Calculated properties

In3TeSeS [P3m1] | PBEsol | V/N: 25.1 Å³ per atom
tetragonal KGaGeS4 [I-4] | PBEsol | V/N: 25.5 Å³ per atom
tetragonal Ba2AgCuTe2F2 [P-4m2], at p = 2 GPa | PBEsol | V/N: 22.2 Å³ per atom
tetragonal Mg2Y [I4/mmm] | r2SCAN | V/N: 25.9 Å³ per atom; vs measured: Mg2Y (P63/mmc): volume = 25.65 Å³/atom (diffraction)
chalcopyrite silver gallium selenide, +0.8% strain applied along the [110] axis | PBEsol | V/N: 24.3 Å³ per atom; vs measured: unstrained AgGaSe2 (I-42d): volume = 24.26 Å³/atom (diffraction)
orthorhombic sodium metaborate [Cmc21] | PET-OMat-S+D3(BJ) (machine-learned potential) (remark: doubtful: it relaxed to a cell whose proportions differ from the given one's by over 8%) | V/N: 12.7 Å³ per atom; vs measured: NaBO2 (R-3c): volume = 11.08 Å³/atom (diffraction)
cubic beryllium oxide [Pm-3n], at p = 15 GPa | PET-OMat-S (machine-learned potential) | V/N: 7.9 Å³ per atom; vs measured: BeO (P63mc) at ambient pressure: volume = 6.90 Å³/atom (diffraction)
orthorhombic K3H2F [Immm], at p = 1.5 GPa | r2SCAN+D3(BJ) | V/N: 19.2 Å³ per atom